{"compound": "TiMo3S2Te6", "space_group": "P3m1", "system": "Se incorporated on the Te sublattice (site 1 of 6), sublattice concentration 1/24", "method": "DFT-r2SCAN", "average DOS within approximately ±0.4 eV of the Fermi level [states/eV per atom]": 0.242}
{"compound": "Au5Ag", "space_group": "P-6m2", "system": "Ga incorporated on the Au sublattice (site 3 of 3), x_Ga = 2.22%", "method": "r2SCAN+D4", "average DOS within approximately ±0.4 eV of the Fermi level [states/eV per atom]": 0.273}
{"compound": "La2Pd6In", "space_group": "P-3m1", "method": "DFT-HSE06", "remark": "doubtful: it includes the strain energy of another functional's geometry", "formation energy per atom [eV per atom]": -0.93}
{"compound": "M-type GdTaO4", "space_group": "C2/c", "system": "Ti substituting for Ta, 1 in 4", "method": "DFT-r2SCAN", "net spin magnetic moment per cell [μ_B]": 27, "maximum local spin moment [μ_B]": 6.925}
{"compound": "Sc2MnRh3", "space_group": "P-3m1", "method": "PET-OMat-S (machine-learned potential)", "shear modulus (VRH average) [GPa]": 63.91, "isotropic Young's modulus in the Voigt–Reuss–Hill (VRH) scheme [GPa]": 165.6, "elastic stiffness coefficient c11 [GPa]": 221.6, "elastic stiffness coefficient c12 [GPa]": 92.04, "elastic stiffness coefficient c13 [GPa]": 88.96, "elastic stiffness coefficient c33 [GPa]": 228.9}
{"compound": "La2Pd4AgSb3", "space_group": "C222", "system": "As incorporated on the Sb sublattice (5-fold site), sublattice concentration 1/9", "method": "DFT-HSE06", "average DOS within approximately ±0.4 eV of the Fermi level [states/eV per atom]": 0.296}
{"compound": "Cs2UO4 (cesium monouranate)", "space_group": "I4/mmm", "system": "(100) slab, 8.7 Å slab", "method": "DFT-PBEsol", "E_vac − E_CBM [eV]": 2.16}
{"compound": "WN2 (tungsten dinitride)", "space_group": "P6422", "system": "(10-11) slab, 15.8 Å slab", "method": "HISS", "computed band gap [eV]": 1.27}
{"compound": "MnAu3", "space_group": "P63/mmc", "method": "optPBE-vdW", "remark": "not the ground state", "magnetization M [Bohr magnetons per atom]": 1.07}
{"compound": "L12 Pt3Ag", "space_group": "Pm-3m", "system": "Li substituting for Pt, 1 in 24", "method": "DFT-HSE06", "remark": "doubtful", "substitution energy [eV]": -1.10}
{"compound": "MnAlGe (manganese aluminum germanide)", "space_group": "Pnma", "method": "r2SCAN+rVV10", "computed band gap [eV]": 0.69, "measured": "MnAlGe (P4/nmm): band gap = 0 eV (metallic, no gap)"}
{"compound": "Ti3AgCu4", "space_group": "Pmm2", "system": "neutral Cu-on-Ag antisite, 32-atom cell, from the pure elements", "method": "PET-MAD-S 1.6 (machine-learned potential)", "ΔE_f [eV]": -0.36}